Task: estimate the DFT-PBEsol result for tetragonal Ga₂Zr₃ (space group No. 127) (ε_biax = -1.5% in the (001) plane).
Answer: unit-cell parameter a 7.157 Å, cell parameter along the c axis 3.723 Å, calculated density 7.193 g cm⁻³, mean NN distance 2.666 Å, shortest bond length from Zr to its first coordination sphere 2.751 Å and maximum distance from Zr to its first-shell neighbors 3.228 Å
Experimentally, unstrained Ga2Zr3 (P4/mbm) has a = 7.349, c = 3.692 Å (diffraction).

Task: estimate the MACE-MPA-0 (machine-learned potential) result for rhombohedral BaHfO₂ (space group No. 160).
Answer: E_f -2.5 eV per atom

Q: What does DFT-PBEsol give for trigonal HfMo₄N₆Zr (space group No. 156) (remark: doubtful: it includes the strain energy of another functional's geometry)?
A: The E_f is -0.9 eV per atom.

Q: What does BLYP give for orthorhombic B₃CoNi₂ (space group No. 63)?
A: The V/N is 8 Å³ per atom.

Task: estimate the PET-OMat-S (machine-learned potential) result for orthorhombic GePd₂Pt₄Si₂ (space group No. 71) (-1.5% uniaxial strain parallel to [010]).
Answer: V/N 16 Å³ per atom

Task: estimate the DFT-r2SCAN result for rock salt potassium chloride (space group No. 225).
Answer: V/N 31 Å³ per atom
In experiments on it, the volume is 31.15 Å³/atom (diffraction).

Task: estimate the DFT-PBEsol result for rhombohedral CHfNTi (space group No. 160) (+3% uniaxial strain parallel to [0001]).
Answer: mean strain normal to the load axis -0.641 %

Q: What does DFT-PBEsol give for ScAlGeO (space group R-3m)?
A: The E_f is -1.5 eV per atom.

Task: estimate the DFT (LDA) result for monoclinic AlCu₂InO₄ (space group No. 10).
Answer: V/N 11 Å³ per atom

Q: What does r²SCANh give for tetragonal iron trigallide (FeGa₃) (space group No. 136)?
A: The theoretical smallest valence-to-conduction band gap at the same k-point is 1.523 eV.

Q: What does DFT-PBEsol give for monoclinic ordered TiSi₀.₅Ge₀.₅ (space group No. 10) (ε_biax = -1.5% in the (001) plane)?
A: The density of electronic states g(E) within roughly 0.2 eV on either side of the Fermi level is 0.562 states/eV per atom, the E_strained − E_unstrained is 5.815 meV/atom and the mean in-plane stress σ∥ (positive = tensile) is -3.996 GPa.

Task: estimate the DFT-PBE result for NaLiCu2Te2 (space group P-3m1).
Answer: electron effective mass m* 0.12 m0